First-principles data

[r²SCAN+rVV10 with HSE06 band edges] Sr6SeS5 (C2/m), Sr vacancy, site 8j at 0.25 0.33 0.75, in the growth that favours it most: formation energy with Fermi level in mid gap = 1.44 eV
[r²SCAN with HSE06 band edges] O8 Sn1 Sr1 V2 (C2/c), antisite Sn on the vanadium sublattice: zero phonon line (electron capture at charge 0) = 3.08 eV, relaxation energy (electron capture at charge 0) = 1.20 eV, mean phonon energy (electron capture at charge 0) = 57 meV, classical barrier to nonradiative capture (electron capture at charge 0) = 0.73 eV, emission peak if radiative (electron capture at charge 0) = 1.88 eV, emission width at 300 K (electron capture at charge 0) = 0.69 eV
[DFT-r2SCAN] Ir1 Mg3 O6 (R-3): cohesive energy with spin-orbit coupling = 4.93 eV/atom
[DFT-HSE06] monoclinic hafnium(IV) oxide, Mg atom occupying a Hf lattice site adjacent to a Zr atom occupying a Hf lattice site: binding energy (positive if they attract) (Fermi level at mid-gap) = 0.06 eV, binding energy (positive if they attract) (Fermi level at the conduction band's bottom) = -0.04 eV, binding energy (positive if they attract) (between neutral defects) = 0.03 eV
[DFT-r2SCAN] Ni1 Sc1 Sn1 (Pnma): volume = 18.0 Å³/atom; vs lab value: volume 18.03 Å³/atom (diffraction)
[DFT-r2SCAN] Cu4 K2 Se9 Y4 (001) (C2/m), top layer Cu, then Se: tensile surface stress averaged over directions = 1.0 N/m
[DFT-r2SCAN] ScGe0.733Si0.267 (Cmcm), disordered solid solution: mixing energy = 4.2 meV/atom, interaction parameter = 0.043 eV per shared site, density = 4.67 g/cm³, volume above Vegard's law = 0.0 %
[DFT-r2SCAN] Cu2 O8 Ti3 (110) (C2/m), top layer O, then O and Cu: surface energy = 0.93 J/m2
[DFT-r2SCAN] Au2 Th1 (0001) (P6/mmm), top layer a half layer of Au, then Th: tensile surface stress averaged over directions = 1.0 N/m
[DFT-HSE06] ordered Cd0.6Zn0.4Te0.2Se0.8 (010) (Imm2), top layer CdSe, then Zn, from the bulk band edges: ionization energy = 5.60 eV
[r²SCAN with HSE06 band edges] Bi2 Mg4 O9 (P-3c1), F atom occupying an O lattice site, Wyckoff position 6f (0.3, 0, 0.25), chemical potentials set by the host's decomposition products (remark: further charges may be stable): formation energy with Fermi level in mid gap = 0.13 eV
[r²SCAN+rVV10 with HSE06 band edges] ordered Cs0.4Rb0.6Br (C2/m), interstitial H, under the most favorable growth conditions for the defect: formation energy with Fermi level in mid gap = 1.97 eV
[r²SCAN+U] cubic ferric fluoride (111) (Pm-3m), top layer a half layer of F, then Fe: moment within spheres of topmost atoms (Fe) = 3.78 μB
[DFT-r2SCAN] rhombohedral lanthanum aluminium oxide (R-3c), aluminum–oxygen divacancy: binding energy (positive if they attract) (v_Al(-3) + v_O(+2) → v_Al–v_O(-1)) = 1.89 eV, binding energy (positive if they attract) (v_Al(-3) + v_O(+1) → v_Al–v_O(-2)) = 1.17 eV, binding energy (positive if they attract) (v_Al(-3) + v_O(0) → v_Al–v_O(-3)) = 0.41 eV
[DFT-r2SCAN] BiTaO4 (Pnna), (101) surface, ending in Bi over O: filled surface states above valence top = 0.13 eV, tensile surface stress averaged over directions = 2.9 N/m
[r²SCAN+rVV10 with HSE06 band edges] stannic sulfide (SnS2) (R-3m), Sm atom occupying a Sn lattice site, Wyckoff position 6c at (0, 0, 0.44) (remark: further charges may be stable): unpaired electrons outside 4f shells (charge 0) = 1, unpaired electrons outside 4f shells (charge -1) = 0.00
[DFT-HSE06] B1 barium monotelluride (110), top layer BaTe, then BaTe, from the bulk band edges: ionization energy = 4.82 eV; vs lab value: BaTe (cubic, Fm-3m): ionisation energy 4.8 eV (298 K, photoelectric threshold)
[r²SCAN with HSE06 band edges] Ga2Al2As2O9 (Pbam), Er on As's site: unpaired electrons outside 4f shells (charge +1) = 1, unpaired electrons outside 4f shells (charge 0) = 0.00, unpaired electrons outside 4f shells (charge -2) = 0.00
[DFT-r2SCAN] AuCu3-type YIn3 (110) (Pm-3m), top layer a half layer of YIn, then 2 In: surface energy = 0.89 J/m2
[r²SCAN with HSE06 band edges] wolframite-type InVO4 (P2/c), V vacancy (remark: further charges may be stable): emission width at 300 K (electron capture at charge 0) = 0.60 eV
[DFT-r2SCAN] Sr2Cu2CoO2S2 (I4/mmm), (101) surface, ending in S over Cu, from the bulk band edges: electron affinity = 2.56 eV
[DFT-r2SCAN] Pd2TiIn (Fm-3m), (100) surface, ending in TiIn over 2 Pd: work function = 4.05 eV
[r²SCAN with HSE06 band edges] As2 O6 Sr1 (P-31m), Si atom occupying an As lattice site: zero phonon line (electron capture at charge 0) = 3.67 eV, relaxation energy (electron capture at charge 0) = 1.33 eV, mean phonon energy (electron capture at charge 0) = 65 meV, lower bound on the Huang Rhys factor (electron capture at charge 0) = 20.6, classical barrier to nonradiative capture (electron capture at charge 0) = 1.03 eV, emission peak if radiative (electron capture at charge 0) = 2.34 eV
[r²SCAN with HSE06 band edges] B-type yttrium sesquioxide, F atom occupying an O lattice site, crystallographic site 4i, (x, y, z) = (0.03, 0, 0.66): transition level above valence band (+1/0) = 5.25 eV, transition level below conduction band (+1/0) = 0.35 eV, transition level above valence band (0/-1) = 5.34 eV, transition level below conduction band (0/-1) = 0.26 eV